Simulation summary

According to DFT-PBE, orthorhombic cadmium zinc sulfide (Cd4ZnS5) [Imm2, orthorhombic] has a lowest ω_opt(Γ) (< 0 if imaginary) of 42.67 cm⁻¹.

In the lab, ZnTe (F-43m) shows a band gap of 2.25 eV (sphalerite, at Γ). At the GW (G₀W₀@PBE) level, zincblende ZnTe shows a calculated VBM–CBM gap of 2.14 eV.

At the SCAN level, rhombohedral PbSnCSe [R3m, rhombohedral] (at 2 GPa) shows a calculated VBM–CBM gap of 0.33 eV.

According to MS2, monoclinic CTe3S [Cm, monoclinic] has a calculated VBM–CBM gap of 0.00 eV.

At the MACE-MPA-0 (machine-learned potential) level, tetragonal strontium silver gallium oxide (Sr2AgGaO4) [P4/mmm, tetragonal] (remark: without LO-TO splitting) shows a highest Γ-point phonon frequency of 639 cm⁻¹.

According to SCAN, B2 NbRu [Pm-3m] has an average DOS within approximately ±0.2 eV of the Fermi level of 1.436 states/eV per atom and an average band velocity magnitude at E_F of 3.291 10⁵ m/s.

According to DFT-PBE, tetragonal barium manganese nickel oxide (Ba2MnNiO6) [P4/mmm, tetragonal] has an atomic volume of 12.4 Å³/atom.

According to SevenNet-l3i5 (machine-learned potential), ScAlTe2H2 [Pmm2] has a lowest ω_opt(Γ) (< 0 if imaginary) of -54.54 cm⁻¹.

At the DFT-PBE level, tetragonal GeSiC2 [P-4m2, tetragonal] shows a hole effective mass (harmonic mean over directions) of 0.410 m_e.

According to DFT-PBEsol, fcc Ta has an average DOS within approximately ±0.2 eV of the Fermi level of 1.203 states/eV per atom and an average band velocity magnitude at E_F of 5.708 10⁵ m/s.

In the lab, unstrained AlSb (F-43m) shows a volume of 28.86 Å³/atom (diffraction). According to r²SCAN+rVV10, B3 AlSb (under uniaxial strain of -1.6% in the [110] direction) has an atomic volume of 29.1 Å³/atom.

According to DFT-PBE, trigonal Cd2ZnS2Se [P3m1, trigonal] (under uniaxial strain of +1.2% in the [11-20] direction) (remark: doubtful) has an ε_s of 10.7.

Measurements on unstrained ScB2 (P6/mmm) find a band gap of 0 eV (a metal, no gap). According to DFT-PBE, AlB2-type ScB2 [P6/mmm] (-1.5% uniaxial strain along [1-100]) has a calculated VBM–CBM gap of 0.00 eV.

According to DFT-r2SCAN, hexagonal tantalum vanadium nitride (Ta4VN5) [P-6m2, hexagonal] has a ρ of 13.47 g cm⁻³, a mean nearest-neighbour distance of 2.190 Å, a unit cell dimension a of 2.911 Å, a cell parameter along the c axis of 14.19 Å and a mean V-site bond distance (CN = 6) of 2.131 Å.

According to DFT-PBEsol, ZrTiCu2 [Amm2] (+1.6% biaxial strain in the (100) plane) has a d_max from Zr to its first coordination shell of 3.169 Å and an out-of-plane strain normal to (100) of -1.664 %.

According to PW91, tetragonal gadolinium gold arsenide (Gd2AuAs4) [P-4m2, tetragonal] has a net magnetic moment μ of 2.01 μB per atom.